DFT-PBEsol run on chalcostibite CuSbS2, -0.5% [001] uniaxial strain finished: volume = 20.0 Å3/atom [experiment: unstrained CuSbS2 (Pnma): volume 20.69 Å³/atom (diffraction)]
DFT-PBEsol run on orthorhombic Cs2NaLiMn2Te4 (space group C222) (remark: not the ground state) finished: volume = 32.3 Å3/atom
optB86b-vdW run on PMCA Cu2ZnSnS4 finished: volume = 20.0 Å3/atom [experiment: Cu2ZnSnS4 (I-4): volume 20.02 Å³/atom (293 K, diffraction)]
r2SCAN+rVV10 run on tetragonal AlPb (space group P4/mmm) finished: volume = 24.4 Å3/atom